| Crystal | Space group | Case | experimental value | Theory | Remark | Result |
|---|---|---|---|---|---|---|
| HfSe3 | P21/m | temperature: 300, mass of: Se, mass: 32.1 | - | Boltzmann equation in r2SCAN+rVV10, with Se's mass set to 32.1 | - | mean lattice thermal conductivity at 300 K by the Boltzmann equation in r2SCAN, with one element's mass changed 6.87 W/(m K); lattice thermal conductivity in its best direction at 300 K by the Boltzmann equation in r2SCAN, with one element's mass changed 13.22 W/(m K); lattice thermal conductivity in its worst direction at 300 K by the Boltzmann equation in r2SCAN, with one element's mass changed 1.07 W/(m K); ratio of the best direction's lattice thermal conductivity to the worst's at 300 K by the Boltzmann equation in r2SCAN, with one element's mass changed 12.31; mean lattice thermal conductivity with one isotope of each element at 300 K by the Boltzmann equation in r2SCAN, with one element's mass changed 6.95 W/(m K); mean width of the phonons, as a share of their frequency, at 300 K by the Boltzmann equation in r2SCAN, with one element's mass changed 2.29 % |
| monoclinic ZrO2 | P21/c | gap: HSE06, wavelength: 589, thickness: 500 | refractive index = 2.13 (monoclinic, at 589 nm), size of the birefringence = 0.07 (baddeleyite, single crystal, at 589 nm) | r2SCAN with independent particles and HSE06's gap, at long wavelengths | - | long-wave refractive index by independent particles 2.112; long-wave birefringence by independent particles 0.079 |
| rubidium niobate (RbNbO3) | P4mm, #99 | - | - | HSE06 | - | calculated band gap 3.1 eV |
| AgLaTe2 | P3m1, #156 | temperature: 300, mass of: La, mass: 175.0 | - | Boltzmann equation in the hybrid HSE06, with La's mass set to 175 | - | share of the lattice thermal conductivity that is tunnelling between modes at 300 K by the Boltzmann equation in HSE06, with one element's mass changed 5.71 %; share of the heat-carrying phonons' scattering that is by four-phonon collisions at 300 K by the Boltzmann equation in HSE06, with one element's mass changed 17.6 %; free path beyond which half of the heat is carried at 300 K by the Boltzmann equation in HSE06, with one element's mass changed 38.5 nm; lattice thermal conductivity along a at 300 K by the Boltzmann equation in HSE06, with one element's mass changed 1.56 W/(m K); lattice thermal conductivity along b at 300 K by the Boltzmann equation in HSE06, with one element's mass changed 1.56 W/(m K); lattice thermal conductivity along c at 300 K by the Boltzmann equation in HSE06, with one element's mass changed 0.94 W/(m K) |
| LaRhSi | P213, #198 | - | - | linear response in r2SCAN | - | electron-phonon coupling λ in r2SCAN 0.32 |
| Fe13Ga3 | Amm2, #38 | - | - | r2SCAN+DMFT at 600 K with a fixed double counting | - | resistivity's change with a tenth of the assumed scattering rate 4 %; paramagnet's power factor at 600 K by DMFT 0.1 μW/(cm K²); electrons' thermal conductivity at 600 K by DMFT 11.2 W/(m K) |
| chalcopyrite MgSiAs2 | I-42d | - | - | r2SCAN+rVV10 | without LO-TO splitting | highest zone-center phonon frequency 396 cm-1 |
| Mg2In6Sn | P-1 | (11-2) surface | - | r2SCAN | - | surface energy 0.4 J/m2 |
| AlLa3O | Pm-3m, #221 | - | - | r2SCAN | - | volume 26 Å³/atom |
| GeHfTe | P4/nmm, #129 | - | volume = 21.22 Å³/atom (diffraction) | vdW-DF-cx | - | volume 21 Å³/atom |
| Al4Ga4Mn4Y | I4/mmm, #139 | - | - | r2SCAN | the magnetic order is undecided | largest atomic moment 3.09 μB; magnetisation 0.00 T; size of the spin polarisation at Fermi level 0.00 %; lead of parallel spins over the best other order -3 meV per magnetic atom |
| ordered ZnSe0.75S0.25 | R3m, #160 | temperature: 600, bands: hse06, doping: 19 | - | Boltzmann transport at a constant relaxation time (r2SCAN's bands fitted to HSE06's, with spin-orbit coupling) | - | Seebeck coefficient with 10¹⁹ electrons per cm³ at 600 K from the bands alone -165 μV/K; conductivity mass with 10¹⁹ electrons per cm³ at 600 K 0.18 mₑ; complexity factor with 10¹⁹ electrons per cm³ at 600 K 0.9; peak power factor with electrons at 600 K for 10 fs 4.3 μW/(cm K²); peak power factor with electrons at 600 K for 10 fs along the best axis 4.4 μW/(cm K²); ratio of the best axis's peak power factor with electrons at 600 K to the worst axis's at that doping 1.0 |
| GaSi2O6 | P-1 | - | - | r2SCAN+rVV10 | - | density 3.27 g/cm³; energy above competing phases 131 meV/atom; cohesive energy 5.81 eV/atom |
| Sc4GaTe | Pnma | (001) surface | - | r2SCAN | - | surface energy 0.9 J/m2 |
| AsBePSi | Cc, #9 | - | - | HSE06 | - | calculated band gap 1.7 eV |
| tetragonal Ge3Ru2 | - | - | - | HSE06 | - | least vertical distance from the electrons' band to the next, near its edge, in HSE06, up to 5 eV 0.00 eV |